First-principles data

1. Gd2AgZn (space group P4/mmm): HISS magnetization M 3.76 Bohr magnetons per atom
2. SrRuGa (space group P4/nmm): MACE-MPA-0 (machine-learned potential) C44 17.99 GPa, Poisson's ratio (Voigt–Reuss–Hill average) 0.171, polycrystalline longitudinal sound velocity 2.992 km/s, speed of sound (shear waves, polycrystal) 1.886 km/s, elastic Debye temperature θD 211.5 K
3. Ge₃Se₄ (space group C2/m), (110) slab, 14.3 Å film: PBEsol+D3 (remark: doubtful: it includes the strain energy of another functional's geometry) surface energy 0.47 J/m2
4. CaMg₅Pt₆ (space group Cmmm), (010) slab, 19.1 Å film: r²SCAN work function φ 4.04 eV
5. Rh₂Al₃ (space group P-3m1), (10-10) slab, 10.8 Å film: GGA-PBEsol work function φ 4.49 eV
6. SrZn₂Ge₂ (space group P4/nmm), (100) slab, 8.7 Å film: HSE (remark: doubtful: it includes the strain energy of another functional's geometry) surface energy 0.75 J/m2
7. V₂CS₂ (space group P-3m1): rVV10 computed band gap 0.00 eV
8. CaSnO3 (space group Pnma), P substituting for O (next to 2 Ca and 2 Sn), 1 in 24: GGA-PBEsol substitution energy E_sub 6.64 eV
9. YAgTeS (space group Cmm2): DFT-LDA directionally averaged hole effective mass (harmonic mean) 0.429 m_0
10. HfTi₂Al₂, (100)-oriented slab, about 7 Å thick (on the ordered crystal's own axes): WC N(E) within ~0.2 eV of EF 1.242 states/eV per atom
11. PtNi₆Zn₂ (space group C2/m): MACE-MPA-0 (machine-learned potential) (remark: without LO-TO splitting) maximum zone-center phonon frequency (no LO-TO splitting) 232 1/cm
12. Mn2FeGaC (space group P2/m), B substituting for C, 1 in 6: HSE N(E) within ~0.4 eV of EF 0.252 states/eV per atom, DOS spin polarization near EF -18.28 %, net magnetic moment of the simulation cell (spin only) 54.83 Bohr magnetons, largest atomic spin magnetic moment 3.438 Bohr magnetons
13. zinc-blende mercury selenide, Hg-site W, 1 in 16: r²SCAN+rVV10 substitution energy E_sub 2.43 eV
14. Rb₄Au₂O (space group C2/m): GGA-PBEsol VRH shear modulus G 8.42 GPa, Young's modulus (Voigt–Reuss–Hill average) 21.32 GPa, Poisson's ratio (Voigt–Reuss–Hill average) 0.267, polycrystalline longitudinal sound velocity 2.175 km/s, speed of sound (shear waves, polycrystal) 1.227 km/s
15. Ba2SrWO6 (space group C2/m), (010) surface, 6.0 Å film: r²SCAN valence band maximum below the vacuum level 4.57 eV
16. SrCuF₄ (space group I4/mcm), neutral F vacancy, 24-atom cell, from the pure elements: HSE (remark: doubtful: it includes the strain energy of another functional's geometry) formation energy 4.31 eV
17. Ti₂PdIn (space group P4/mmm), neutral C at an interstitial site, 32-atom cell, from the pure elements: r²SCAN+SOC formation energy -1.11 eV
18. CsK₂OsO₄ (space group I-4m2), (100) slab, 16.0 Å film: r²SCAN EA 3.11 eV
19. Ta₂Pt (space group I4/mcm): GGA-PBEsol K0 253 GPa
20. laurite (ruthenium disulfide): MACE-MPA-0 (machine-learned potential) average volume per atom 15.3 Å^3/atom; vs experiment: volume = 14.72 Å³/atom (diffraction)
21. Ag5In3 (space group Cmmm), Pt substituting for Ag (site 1 of 3), 1 in 20: r²SCAN (remark: doubtful) substitution energy E_sub -0.64 eV
22. TiV₂MoN₄ (space group P3m1): PBEsol+DMFT max. long-lived d moment (PM state) 0.287 Bohr magnetons, max. d-shell μ_inst 1.784 Bohr magnetons
23. MoBr₄ (molybdenum tetrabromide) (space group C2/m), Br-site Se (site 1 of 3), 1 in 24: HSE computed widest gap in the density of states around EF 0.605 eV, computed E_gap (HOMO-LUMO) 0.605 eV, net magnetic moment of the simulation cell (spin only) 5 Bohr magnetons, largest atomic spin magnetic moment 1.102 Bohr magnetons
24. CaVGe₃ (space group P6₃/mmc), (11-20) slab, 9.2 Å film: GGA-PBEsol work function φ 4.42 eV